Computed values

- WPI, sheet, -3% biaxial strain in its plane: DFT-PBE mean nearest-neighbour (NN) spacing 2.562 Å, out-of-plane distance between the outermost atoms 3.557 Å, shortest center-to-vertex distance in the W coordination polyhedron 2.421 Å, longest W–neighbour distance in the first coordination sphere 2.421 Å
- PbSnSb<sub>2</sub> [R3m]: PET-OMAD-S+D3(BJ) (machine-learned potential) C11 45.27 GPa, C12 19.54 GPa, C13 16.50 GPa, C33 53.33 GPa, C44 -16.65 GPa
- beta-MnO2 [P42/mnm], +2.4% biaxial strain in the (001) plane: DFT-PBEsol mean atomic volume 9.3 Å^3/atom [experimental value: unstrained MnO2 (P42/mnm): volume 9.26 Å³/atom (diffraction)]
- Ge2SiN4 [I-42d]: PET-MAD-S 1.6 (machine-learned potential) mean atomic volume 10.6 Å^3/atom